{"compound": "Fe5Ir", "space_group": "P4/mmm", "method": "r2SCAN+rVV10", "remark": "doubtful: it includes the strain energy of another functional's geometry", "ΔE_f [eV per atom]": -0.1}
{"compound": "GeSe2", "space_group": "I-42d", "system": "Ag substituting for Ge, 1 in 10", "method": "r2SCAN", "length of lattice vector a [Å]": 5.992, "cell length c [Å]": 9.350, "average distance from the dopant site to its 4 nearest neighbors [Å]": 2.518, "per-atom volume change ΔV/V_0 [%]": -0.788}
{"compound": "rhombohedral Sc₄Cu₂ZnAl(112̄0) slab", "space_group": "R3̄m, no. 166", "system": "11.6 Å thick", "method": "r2SCAN+rVV10", "workfunction [eV]": 3.9}
{"compound": "Hf₂SSe₃", "system": "isolated sheet", "method": "TASK", "conduction band minimum below the vacuum level [eV]": 4.5}
{"compound": "tetragonal PtAuSn₄", "space_group": "P4/mmm, no. 123", "method": "PBEsol", "c33 [GPa]": 126.9, "c44 [GPa]": 7.18, "Poisson's ratio (Voigt–Reuss–Hill average)": 0.431, "longitudinal sound speed in the polycrystalline material [km/s]": 3.273, "polycrystalline transverse sound velocity [km/s]": 1.142, "θ_D from the mean sound velocity [K]": 134.7}
{"compound": "rhombohedral CrCl₃", "measured": "ordered moment 2.86 μB (for Cr, at 5.5 K, by neutron diffraction, on a single crystal)", "method": "vdW-DF-cx", "largest on-site spin moment [μB]": 2.950}
{"compound": "monoclinic IrPd₃Ni₄Si₈", "space_group": "Cm, no. 8", "system": "neutral native Pd interstitial, 32 atoms per supercell, pure elements as reference", "method": "optPBE-vdW", "remark": "doubtful: it includes the strain energy of another functional's geometry", "defect formation enthalpy ΔH_f [eV]": 1.0}
{"compound": "NiS₂", "system": "isolated sheet", "method": "HSE06", "conduction band minimum below the vacuum level [eV]": 3.8}
{"compound": "Pd7Cu2", "space_group": "P-31m", "system": "neutral Pd vacancy (next to 6 Cu and 6 Pd), 27-atom cell", "method": "BEEF-vdW", "DOS near E_F (about ±0.4 eV) [states/eV per atom]": 1.281}
{"compound": "trigonal Hf₃ZrS₇Te", "space_group": "P3m1, no. 156", "system": "Bi substitutional on Zr, 1-in-4 replacement", "method": "r2SCAN-L", "DOS near E_F (about ±0.4 eV) [states/eV per atom]": 0.134}
{"compound": "cubic Y₂IrNi", "space_group": "Fm3̄m, no. 225", "method": "BEEF-vdW", "DOS near E_F (about ±0.4 eV) [states/eV per atom]": 0.550}
{"compound": "TaNb2N3", "space_group": "Imm2", "method": "r2SCAN", "length of lattice vector a [Å]": 2.948, "lattice parameter b [Å]": 17.27, "cell length c [Å]": 5.106}
{"compound": "tetragonal Ca₂PdH₄", "space_group": "I4/mmm, no. 139", "method": "vdW-DF-cx", "hole effective mass (harmonic mean over directions) [m_e]": 0.961}
{"compound": "Ba4AsSe2", "space_group": "Cmcm", "system": "Al substituting for As, 25% Al", "method": "PBEsol", "DOS near E_F (about ±0.4 eV) [states/eV per atom]": 0.615}
{"compound": "tetragonal Na₂PdH₄(101) slab", "space_group": "I4/mmm, no. 139", "system": "12.3 Å thick", "method": "LAK", "ionization potential (IP) [eV]": 5.1}
{"compound": "hexagonal Ni₂Ge", "space_group": "P6₃/mmc, no. 194", "system": "Fe substitutional on Ni (11-fold site), 1-in-24 replacement", "method": "optB86b-vdW+SOC", "DOS near E_F (about ±0.4 eV) [states/eV per atom]": 0.586, "total spin magnetic moment of the cell [μB]": 1.692, "largest on-site spin moment [μB]": 1.325, "maximum absolute local orbital moment [μB]": 0.021}
{"compound": "monoclinic TaPtSe₃Te", "space_group": "Cm, no. 8", "system": "isolated sheet, 1 monolayer", "method": "rVV10", "ΔE_f [eV per atom]": -0.3}
{"compound": "LiScPdSn", "space_group": "F-43m", "system": "Pb substituting for Sn, 1 in 8", "method": "PBEsol", "substitutional energy [eV]": 0.8}
{"compound": "hexagonal Sc₆RuTeSe", "space_group": "P6̄, no. 174", "method": "LDA (VWN)", "DOS near E_F (about ±0.4 eV) [states/eV per atom]": 1.022}
{"compound": "A15 Nb₃Ge", "system": "Y substitutional on Nb, 1-in-24 replacement", "method": "PBEsol", "substitutional energy [eV]": 1.2}
{"compound": "orthorhombic Mg₆ZnGa", "space_group": "Amm2, no. 38", "system": "Cd substitutional on Ga, 1-in-8 replacement", "method": "r2SCAN", "remark": "doubtful", "substitutional energy [eV]": -0.1}
{"compound": "GaAl5N5P", "space_group": "R3", "system": "O substituting for N (site 2 of 3), 1 in 10", "method": "r2SCAN", "length of lattice vector a [Å]": 5.594, "cell length c [Å]": 16.20, "average distance from the dopant site to its 4 nearest neighbors [Å]": 1.925, "per-atom volume change ΔV/V_0 [%]": 2.283}
{"compound": "cubic Sc₂MnS₄", "space_group": "Fd3̄m, no. 227", "system": "neutral Sc on the Mn site, 28 atoms per supercell, pure elements as reference", "method": "PET-OMat-S (machine-learned potential)", "remark": "not the ground state", "defect formation enthalpy ΔH_f [eV]": -2.2}
{"compound": "Ag4Sn3Se8", "space_group": "R-3m", "system": "neutral Se vacancy (4-fold site), 30-atom cell", "method": "BEEF-vdW", "DOS near E_F (about ±0.4 eV) [states/eV per atom]": 0.403}